CoCrSb (space group Pnma) by r2SCAN -> computed band gap 0.00 eV
KBe2F5 (space group C2), uniaxial strain ∥ [001]: +1%, transverse dimensions constant by HSE06 -> computed band gap 9.44 eV
TiRu2Si (space group Fm-3m), -0.5% [110] uniaxial strain by HSE06 -> computed band gap 0.71 eV [experiment: unstrained TiRu2Si (Fm-3m): band gap 0.24 eV (polycrystal)]
C5H10N2Te2 (space group C2/c), at 6 GPa by HSE06 -> computed band gap 1.70 eV
HfNb2P (space group Cmcm), at 20 GPa by HSEsol -> computed band gap 0.00 eV
SrMn2Al9 (space group P6/mmm) by LDA -> computed band gap 0.00 eV
Hf3Ti3CoSeS (space group P-6), +1.6% (0001) biaxial strain, out-of-plane dimension fixed by HSE06 -> computed band gap 0.00 eV
MoSSe, 2D sheet by GFN1-xTB (tight binding) -> computed band gap 1.23 eV
NbCo3Si2 (space group P4/mmm) by WC -> computed band gap 0.00 eV
Y6As2P3Te (space group C2/m), on the lattice of La6As2P3Te by r2SCAN -> computed band gap 0.00 eV
silica (space group P6322) by PBEsol0 -> computed band gap 8.10 eV [experiment: SiO2 (phase not stated): band gap 9.0 eV (300 K)]
Mg3BN3 (space group P4/mmm) by sX-LDA -> computed band gap 0.66 eV